First-principles data

- rutile tin dioxide, +2.4% uniaxial strain along [001]: DFT (r2SCAN) volume 12.2 Å³/atom; vs experiment: unstrained SnO2 (P42/mnm): volume 11.91 Å³/atom (diffraction)
- LaRh2AsP [I4mm]: MS1 volume 18.1 Å³/atom